Computed values

formula; space group; system; method; remark; result; experimental value
CsLuO2; P63/mmc; lattice parameters set to RbLuO2 values; PBEsol; -; lowest optical phonon at the zone centre (negative if imaginary) 43.84 cm⁻¹; -
Cs2LaBiSe4; P2/m; -; r²SCAN+D4; doubtful: it includes the strain energy of another functional's geometry; formation energy -1.5 eV per atom; -
ScIn2Ga2N5; R3m; -; PBEsol; -; elastic Debye temperature 439.1 K; -
MoTiSiGe3; C2; -2.25% biaxial strain in the (010) plane; optB88-vdW; -; "density of states within about 0.2 eV of the Fermi level 0.351 states/eV per atom; energy relative to the unstrained cell 14.28 meV/atom; mean in-plane stress, positive in tension -7.050 GPa"; -
Ca2Ni3; P-3m1; -; MS2; -; calculated band gap 0.0 eV; -
CuHg2AlS4; I-4; -; r2SCAN; -; formation energy -0.6 eV per atom; -
Ba2Nb2O7; C2/m; -; PBEsol; -; "hole mass (harmonic mean over directions) 2.590 m_e; shear modulus (Hill average) 15.46 GPa; Young's modulus (Hill average) 42.30 GPa; Poisson's ratio (Hill average) 0.368; longitudinal speed of sound in a polycrystal 4.140 km/s"; -
Y6InBiC2; Fm-3m; -; PBEsol; -; formation energy -0.7 eV per atom; -
In3Al2P2Sb3; R3m; -; PBEsol; -; bulk modulus 51 GPa; -
Mg2CdO3; P-3m1; biaxial ε_∥ = -0.8%, (10-10) plane; PET-MAD-S 1.6 (machine-learned potential); -; "mean lattice thermal conductivity at 300 K 9.926 W/(m K); lattice thermal conductivity across the c axis at 300 K 11.02 W/(m K); lattice thermal conductivity along the c axis at 300 K 7.745 W/(m K); mean lattice thermal conductivity at 300 K with a single isotope of each element 10.24 W/(m K)"; -
Ba2N2F; C2/c; biaxial ε_∥ = +2%, (001) plane; HSE06; doubtful: a missing or small moment may come from starting with too little spin, or none; calculated band gap 0.0 eV; -
BaPt2As; I-42d; -1% uniaxial strain along [110]; HSE06; -; calculated band gap 0.0 eV; -
TiV3C2N2; I4/mmm; -; HSE06; -; calculated band gap 0.0 eV; -
Sn6SSeTe4; P3m1; -; vdW-DF-cx; doubtful: the gap is so narrow that the bands may be inverted; hole mass (harmonic mean over directions) 0.170 m_e; -
cubic BAs; F-43m; at 12 GPa; AM05; -; volume 13 Å³ per atom; BAs (F-43m) at ambient pressure: volume = 13.63 Å³/atom (diffraction)
LiHgBr3; C2/m; +1% biaxial strain in the (001) plane, other dimensions held; HSE06+D3(BJ); -; lowest optical phonon at the zone centre (negative if imaginary) 15.87 cm⁻¹; -
Zr3Sn; P63/mmc; -; r2SCAN; -; volume 22 Å³ per atom; Zr3Sn (Pm-3n): volume = 22.31 Å³/atom (diffraction)
CsNdO2; R-3m; under 4 GPa; SevenNet-0+D3(BJ) (machine-learned potential); without LO-TO splitting; highest zone-center phonon frequency 436 cm⁻¹; -
YPtGe3; I4mm; -; HSE06; -; density of states within about 0.2 eV of the Fermi level 0.225 states/eV per atom; -
DyYV2O8; I-4m2; -; r2SCAN; -; formation energy -3.3 eV per atom; -
SnGeSi6; R3m; -; AM05; -; calculated band gap 0.2 eV; -
Hg2Zn5S5Te2; R3m; -; Stillinger-Weber (force field); -; "elastic constant C44 24.93 GPa; Poisson's ratio (Hill average) 0.345; longitudinal speed of sound in a polycrystal 4.893 km/s; transverse speed of sound in a polycrystal 2.379 km/s; elastic Debye temperature 276.8 K"; -
Zr2Cd; I4/mmm; -; r2SCAN; without LO-TO splitting; highest zone-center phonon frequency 171 cm⁻¹; -
Mg2HfZrN4; P2/m; biaxial ε_∥ = +1.2%, (010) plane; r2SCAN; -; "lattice constant a 5.500 Å; lattice constant b 3.179 Å; lattice constant c 5.596 Å; density 6.753 g/cm³; mean distance to the nearest neighbour 2.231 Å; shortest distance from Zr to its first shell of neighbours 2.220 Å"; -
TaCo2B2; I4/mmm; -; r2SCAN; -; formation energy -0.5 eV per atom; -
Tl2HfBr2I4; C2/m; -; HSE06; -; calculated band gap 3.1 eV; -
Heusler MnRh2Ge; -; -; r2SCAN; -; net magnetic moment 1.3 μB per atom; saturation moment per atom = 1.07 μB (L21, spontaneous magnetisation at 4.2 or 5 K)
RbYS2; R-3m; -; PBEsol; without LO-TO splitting; highest zone-center phonon frequency 269 cm⁻¹; -
ZrRuPdGa; I-4m2; -; LDA; -; volume 15 Å³ per atom; -
GaAlN2; P3m1; -; PBEsol; -; calculated smallest direct gap 2.818 eV; -
wurtzite MgSe; P63mc; -; r²SCAN-L; -; volume 26 Å³ per atom; -
HfNb2VC4; P4/mmm; -; r²SCAN+SOC; -; volume 11 Å³ per atom; -